First-principles data

LaAu2Si2 [I4/mmm] by PBEsol -> D_calc 10.27 g/cm^3, mean NN distance 2.622 Å, lattice parameter along the a axis 4.320 Å, c-axis lattice parameter 10.20 Å, average nearest-neighbor distance at the 16-coordinate La site 3.309 Å [lab value: a = 4.337, c = 10.18 Å (ThCr2Si2 type, X-ray powder diffraction)]
monteponite (CdO) by r2SCAN+D3(BJ) -> average volume per atom 13 A^3/atom [lab value: volume 12.94 Å³/atom (diffraction)]
MgAs2O6 [C2/m] by r2SCAN -> ΔEf -1.6 eV per atom
Ti6HfAl [P-6m2], (0001) in-plane biaxial strain of +0.5% by PBEsol (remark: without LO-TO splitting) -> highest phonon wavenumber at q = 0 (without LO–TO splitting) 281 cm⁻¹
Mg4Si3GeN8 [P1], -1.2% axial strain in the [010] direction by PBEsol -> ΔE vs. the undeformed cell 1.104 meV/atom, stress along the uniaxial loading direction (positive for tension) -2.672 GPa
BiSbGeO5 [Cm], +0.8% axial strain in the [001] direction by r2SCAN -> lattice parameter along the a axis 5.396 Å, b-axis lattice constant 15.87 Å, c-axis lattice parameter 5.472 Å, D_calc 6.854 g/cm^3, mean NN distance 1.903 Å, shortest bond length from Ge to its first coordination sphere 1.731 Å
Cu5Au [C2/m] by PET-MAD-S 1.6 (machine-learned potential) (remark: without LO-TO splitting) -> highest phonon wavenumber at q = 0 (without LO–TO splitting) 229 cm⁻¹
AlBN2 [P-4m2], (110) in-plane biaxial strain of -0.75% by HSE06 -> theoretical VBM–CBM gap 4.4 eV
SSe2 [P41212] by HSE06 -> average volume per atom 27 A^3/atom
PtSeTe [C2/m], +2.25% shear strain between [010] and [001] by LDA -> density of electronic states g(E) within roughly 0.2 eV on either side of the Fermi level 0.395 states/eV per atom, ΔE vs. the undeformed cell 1.959 meV/atom, σ_shear 1.265 GPa
L21 Co2FeSi, (001) in-plane biaxial strain of +2.25% by r2SCAN -> average volume per atom 11 A^3/atom
Sr2PtI [P21/m] by PBEsol -> density of electronic states g(E) within roughly 0.4 eV on either side of the Fermi level 0.406 states/eV per atom, G_VRH 17.31 GPa, Hill-averaged Young's modulus 44.31 GPa, νH 0.280, longitudinal wave speed cL in a polycrystal 2.940 km s⁻¹, polycrystalline shear wave velocity 1.625 km s⁻¹